vdW-DF-cx run on alpha-tungsten trioxide (P4/ncc), (100)-oriented surface, 10.5 Å film finished: IP = 8.31 eV
r²SCAN+rVV10 run on 3R-MoSSe, two-dimensional crystal, 1 layer (remark: doubtful) finished: IP = 6.21 eV
DFT (PBE) run on rhombohedral K4ZnP2 (R-3m), neutral P vacancy, 28-atom cell (remark: doubtful: the moment doesn't fit the electron count, so bands are partly filled on this k-mesh) finished: total spin magnetic moment of the cell = 0.750 Bohr magnetons, largest local spin magnetic moment μ_spin = 0.018 Bohr magnetons
HSEsol run on tetragonal Ba2SnTiO6 (P4/mmm) (remark: doubtful: the step to a band edge, which was taken from another method's bands, may not hold here) finished: theoretical Eg = 3.93 eV
PET-OMat-S+D3(BJ) (machine-learned potential) run on wurtzite zinc selenide finished: formation energy from the elements = -0.65 eV atom⁻¹; vs measured: ZnSe (F-43m): formation enthalpy -163 kJ/mol, or -0.8447 eV/atom (298 K)
DFT (PBEsol) run on hexagonal ordered Ta0.5Nb0.5C (P-6m2), neutral C vacancy (next to 3 Nb and 2 Ta), 32-atom cell finished: DOS within ~0.4 eV of EF = 0.401 states/eV per atom
DFT (r2SCAN) run on monoclinic Ga2Al5As5Sb2 (Cm), Be-on-Al substitution (site 1 of 5), 1 in 15 (remark: doubtful) finished: ΔE_sub = 0.87 eV
DFT (LDA) run on luzonite AlGa3As4 (P-43m) finished: theoretical maximum gap around the Fermi energy = 0.538 eV, theoretical occupied-unoccupied gap = 0.538 eV; vs measured: Ga0.75Al0.25As (alloy, F-43m): band gap 1.81 eV (film, 300 K, direct, reflectivity)
DFT (r2SCAN) run on rhombohedral Mg2CdZn3O6 (R3), neutral Mg vacancy (site 2 of 2), 24-atom cell, from the pure elements (remark: doubtful: it includes the strain energy of another functional's geometry) finished: formation enthalpy = 9.14 eV
DFT (r2SCAN) run on monoclinic Pb3Sn2Se4S (Cm) finished: formation energy from the elements = -0.56 eV atom⁻¹
SevenNet-l3i5 (machine-learned potential) run on tetragonal Cu2HgSiSe4 (I-4), Ga-on-Si substitution, 1 in 4 finished: ΔE_sub = -0.47 eV
HSE06@PBE run on rock salt lithium chloride, (110)-oriented surface, 3.6 Å film finished: E_vac − E_CBM = 1.56 eV
DFT (PBE) run on rutile (titanium dioxide), (001)-oriented surface, 7.4 Å film finished: IP = 5.67 eV; vs measured: ionisation energy 7.36 eV (single crystal, (001) face, photoelectron spectroscopy)
DFT (PBEsol) run on rhombohedral ordered ZnSe0.5Te0.5 (R3m), neutral Zn vacancy (next to 3 Se and 1 Te), 28-atom cell, from the pure elements finished: formation enthalpy = 2.36 eV
PET-OMAD-S+D3(BJ) (machine-learned potential) run on orthorhombic ordered Al0.5In0.5As0.5Sb0.5 (Pmm2) finished: E_mix (ref. In2AsSb and Al2AsSb, both P-4m2) = 6.710 meV/atom
SevenNet-0 (machine-learned potential) run on orthorhombic bismuth phosphate (BiPO4) (Cmcm) finished: formation energy from the elements = -2.00 eV atom⁻¹; vs measured: BiPO4 (monoclinic, P21/c): formation enthalpy -1173 kJ/mol
DFT (PBE) run on ScSb3Se2Te4, neutral Te-on-Se antisite (3-fold site) in a sheet, 20-atom cell, from the pure elements finished: formation enthalpy = 0.53 eV
DFT (PBE) run on μ-Ta6Fe7 finished: DOS within ~0.4 eV of EF = 0.985 states/eV per atom, spin polarization near EF = -8.14 %, largest local spin magnetic moment μ_spin = 1.444 Bohr magnetons
DFT (r2SCAN) run on trigonal rubidium hexafluorostannate (Rb2SnF6) (P-3m1), (11-20)-oriented surface, 9.3 Å film finished: IP = 8.63 eV
PET-OMat-S (machine-learned potential) run on cubic MnFe3 (Pm-3m) finished: cell volume per atom = 11.1 Å³/atom
DFT (PBEsol) run on cubic copper ferrite (CuFe2O4) (Fd-3m) finished: cell volume per atom = 9.3 Å³/atom
PET-OMat-S (machine-learned potential) run on tetragonal iron(II) tantalate (FeTa2O6) (P4_2/mnm), (100)-oriented surface, 7.2 Å film finished: surface energy γ = 0.93 J/m^2
DFT (r2SCAN) run on rock salt hafnium nitride, (001)-oriented surface, 6.8 Å film finished: DOS within ~0.2 eV of EF = 0.312 states/eV per atom
r²SCAN+rVV10 run on monoclinic In5GaTe2Se4 (Cm), two-dimensional crystal, 1 layer finished: effective mass of electrons = 0.19 m_e
DFT (PBEsol) run on Hf2Zr3S10, sheet finished: theoretical maximum gap around the Fermi energy = 1.076 eV, theoretical occupied-unoccupied gap = 1.076 eV
DFT (r2SCAN) run on sylvanite AuAgTe4, neutral Ag-on-Au antisite defect, 24-atom cell, from the pure elements finished: formation enthalpy = 0.39 eV
WC run on In2GaAl2P5 (Cm), (010) surface, 4.0 Å film finished: E_vac − E_CBM = 3.65 eV
PET-OMat-S (machine-learned potential) run on cubic Tl6NbAsSe8 (P-43m) finished: cell volume per atom = 32.5 Å³/atom
EAM (force field) run on Cu (Fm-3m), (001) surface, 10.9 Å film finished: surface energy γ = 1.29 J/m^2; vs measured: Cu (Fm-3m): mean surface energy 1.7 J/m² (approximate, solid-vapour)
DFT (PBE) run on monoclinic hafnium oxide, H-on-O substitution (3-fold site), 1 in 16 finished: ΔE_sub = 5.93 eV
PBE0 run on monoclinic ordered Ga0.25Al0.75P0.25Sb0.25As0.5 (Pm) (remark: doubtful: it includes the strain energy of another functional's geometry) finished: E_mix (ref. GaAl3PAs3 and GaAl3PSb3, both Pm) = 24.00 meV/atom
DFT (PBE) run on orthorhombic RuNiGe2 (Pmn2_1) finished: unit cell dimension a = 3.189 Å, b = 5.649 Å, c-axis lattice parameter = 6.416 Å, mass density = 8.764 g/cm^3, average nearest-neighbor distance ⟨dNN⟩ = 2.424 Å, smallest interatomic separation = 2.412 Å